Within optB86b-vdW, titanium (Ti) (Fm-3m, #225) (-0.8% equibiaxial strain in (111)) is found to have an in-plane ρλ product of 5.266 10⁻¹⁶ Ω m², a ρλ figure of merit for c-axis transport of 5.134 10⁻¹⁶ Ω m², an energy difference ΔE with respect to the unstrained lattice of 1.450 meV/atom and an average of the two in-plane principal stresses (tension taken as positive) of -1.617 GPa.

NiAsSe (P213) was studied in LDA, where its D(E) averaged from about 0.4 eV below to about 0.4 eV above E_F equals 0.468 states/eV per atom.

wurtzite cadmium telluride was studied in PBE, where its polycrystalline transverse sound velocity equals 1.555 km s⁻¹ and its θ_D from the mean sound velocity equals 157.4 K. When CdTe (cubic, F-43m) is measured, the Debye temperature is 162 K (300 K). When CdTe (zincblende, F-43m) is measured, the transverse speed of sound is 1.7 km/s (300 K).

Within PBEsol, wurtzite beryllium oxide (P6_3mc, #186) is found to have a G_H of 154.1 GPa, a modulus of elasticity (Hill average) of 373.8 GPa, a second-order elastic constant C11 of 435.8 GPa, a second-order elastic constant C12 of 125.5 GPa and a second-order elastic constant C13 of 89.37 GPa. Measurements on it find a shear modulus of 165 GPa (polycrystal, 293 K), a Young's modulus of 386 GPa (powder, 273 K, resonant vibration data from the literature), a C11 of 470 GPa (bromellite), a C12 of 126.5 GPa (wurtzite, single crystal, 298 K, adiabatic) and a C13 of 88.48 GPa (single crystal, 300 K).

Within PET-OMAD-S (machine-learned potential), hexagonal indium nitride (+3% equibiaxial strain in (0001)) is found to have a volume per atom of 16.1 Å^3/atom. In the lab, unstrained InN (P63mc) shows a volume of 15.39 Å³/atom (diffraction).

RbK3H4 (Pm-3m) was studied in PBEsol, where its bulk elastic modulus equals 14 GPa.

β-sodium azide (initialized in the R3m phase) was studied in WC, where its volume per atom equals 14.6 Å^3/atom.

Within PET-OMAD-S (machine-learned potential), α-chromium (under 4 GPa) is found to have a G_H of 98.10 GPa, a modulus of elasticity (Hill average) of 261.9 GPa, a second-order elastic constant C11 of 455.0 GPa, a second-order elastic constant C12 of 169.7 GPa, a second-order elastic constant C44 of 76.05 GPa and a Poisson's ratio ν_H in the Hill approximation of 0.335. In experiments on Cr (Im-3m) at ambient pressure, the shear modulus is 121 GPa (treated as isotropic solid) and the Young's modulus is 279 GPa (300 K, bulk). In experiments on Cr (bcc, Im-3m) at ambient pressure, the C11 is 339.8 GPa (298 K), the C12 is 68 GPa (single crystal, 300 K, adiabatic), the C44 is 99 GPa (298 K) and the Poisson's ratio is 0.21.

Within r2SCAN, B1 scandium phosphide is found to have an intrinsic resistivity at 300 K of 15.3 μΩ-cm.

C1 Cd1 Ti3 (Pm-3m, #221) was studied in PET-OMAD-S (machine-learned potential), where its volume per atom equals 14.7 Å^3/atom.

rutile-type ruthenium dioxide (uniaxial [110] strain of +1%, laterally clamped) was studied in PBEsol, where its intrinsic resistivity at 300 K equals 42.3 μΩ-cm. As measured, unstrained RuO2 (P42/mnm) has a resistivity of 50 μΩ cm (approximate value).

Ag1 Al2 La1 (P4/nmm, #129) was studied in r2SCAN (remark: doubtful: it includes the strain energy of another functional's geometry), where its enthalpy of formation equals -0.20 eV/atom.

zinc-blende SiGe (F-43m) (+1% biaxial strain in the (001) plane) was studied in GLLB-SC, where its directional harmonic mean hole mass ⟨1/m_h*⟩⁻¹ equals 0.157 m₀.

Within LDA, Heusler YPd2In is found to have a D(E) averaged from about 0.2 eV below to about 0.2 eV above E_F of 0.503 states/eV per atom and a mean Fermi velocity ⟨v_F⟩ of 6.684 10⁵ m/s.

Within Stillinger-Weber (force field), Cd2HgSeTe2 (I-4m2) is found to have a G_H of 20.48 GPa, a modulus of elasticity (Hill average) of 53.46 GPa, a second-order elastic constant C11 of 74.76 GPa, a second-order elastic constant C12 of 26.81 GPa, a second-order elastic constant C13 of 35.31 GPa and a second-order elastic constant C33 of 67.68 GPa.

Within PBEsol, calcium cyanamide (CaCN2) (R-3m, #166) (under 2 GPa) is found to have a volume change of -2.679 %.

Within PBEsol, Cu3 I1 O1 (Pm-3m, #221) is found to have a bulk elastic modulus of 105 GPa.

Within PBEsol, ordered In0.25Ga0.75As (P-4m2, #115) is found to have a lattice constant a of 4.073 Å, a c lattice constant of 11.57 Å, a volumetric mass density of 5.395 g/cm³ and a mean nearest-neighbour distance of 2.480 Å.

Within PBEsol, chalcopyrite lithium indium telluride (remark: doubtful: differences from other cells or methods may come from unequal k-meshes, smearings or other settings) is found to have an average linear thermal expansion coefficient at room temperature of 7.822 ppm/°C and a Grüneisen γ(300 K) of 0.506.

Within PBEsol, Ag1 In2 Li1 Te4 (I-4, #82) is found to have a bulk elastic modulus of 33 GPa.

body-centered cubic potassium was studied in PET-OMAD-S (machine-learned potential), where its volume per atom equals 70.5 Å^3/atom. Experiment gives it a volume of 72.23 Å³/atom (78 K, diffraction).

Within r2SCAN, tungsten diboride (WB2) (R-3m, #166) is found to have a volume per atom of 9.1 Å^3/atom. Experimentally, WB2 (P6/mmm) has a volume of 8.03 Å³/atom (diffraction).

Within LDA, Al2 Ga1 P2 Sb1 (P3m1, #156) is found to have a θ_D from the mean sound velocity of 398.0 K.

L12 Pt3Sn (Pm-3m) was studied in optB88-vdW, where its volume per atom equals 17.2 Å^3/atom. Experimentally, Pt3Sn (Pm-3m) has a volume of 16.00 Å³/atom (diffraction).

AlB2-type MgB2 (P6/mmm) (-0.8% biaxial strain in the (11-20) plane) was studied in PBEsol, where its lowest q = 0 optical phonon frequency ν_opt (minus sign if imaginary) equals 348.5 cm⁻¹, its λ_e-ph equals 0.578 and its mean free path of electrons at room temperature equals 20.64 nm. When unstrained MgB2 (P6/mmm) is measured, the electron–phonon coupling constant is 0.89 (polycrystal, 87.7% dense, by McMillan's formula, McMillan formula with Tc = 39 K).

Mo2CAl (P-6m2) (on the lattice of Mo2CSi) was studied in PBE, where its D(E) averaged from about 0.2 eV below to about 0.2 eV above E_F equals 0.546 states/eV per atom and its mean Fermi velocity ⟨v_F⟩ equals 3.618 10⁵ m/s.

Within LDA, Al1 C1 Mo1 W1 (P3m1, #156) is found to have a D(E) averaged from about 0.2 eV below to about 0.2 eV above E_F of 0.572 states/eV per atom and a mean Fermi velocity ⟨v_F⟩ of 3.544 10⁵ m/s.

Within PBEsol, LuPd2Sb (Fm-3m) is found to have a lowest q = 0 optical phonon frequency ν_opt (minus sign if imaginary) of 83.81 cm⁻¹.

Within MACE-MPA-0 (machine-learned potential), V (Im-3m) (-0.75% biaxial strain in the (110) plane) is found to have a volume per atom of 13.2 Å^3/atom. In experiments on unstrained V (Im-3m), the volume is 13.83 Å³/atom (298 K, diffraction).

Within r2SCAN, TiRu3Al2 (P-3m1) is found to have a volume per atom of 13.6 Å^3/atom.

Al1 P2 Sc1 (P3m1, #156) was studied in PET-MAD-S 1.6 (machine-learned potential), where its enthalpy of formation equals -0.88 eV/atom.

Within GW (G0W0@PBEsol), marcasite-type RuAs2 (Pnnm) (at 6 GPa) is found to have a calculated band-gap energy of 0.79 eV. When RuAs2 (Pnnm) at ambient pressure is measured, the band gap is 0.69 eV (powder, temperature-dependent resistivity).